First-principles data

GLLB-SC gives cubic PbTiO3 in Pm-3m (started as Pmmm) a calculated energy band gap of 3.1 eV.
Experimentally, LuPO4 (I41/amd) has a volume of 11.44 Å³/atom (298 K, diffraction). PBEsol gives zircon-type lutetium(III) phosphate an atomic volume of 11 Å^3/atom.
PBEsol gives titanium orthosilicate (TiSiO$_{4}$) in P2 a calculated energy band gap of 3.7 eV.
PBEsol gives manganese monoselenide (MnSe) in R$\bar{3}$m (biaxial ε$_{∥}$ = +2%, (11$\bar{2}$0) plane) (remark: doubtful: the gap is so narrow that the bands may be inverted) a harmonic mean of the directional hole effective masses of 0.189 m_0.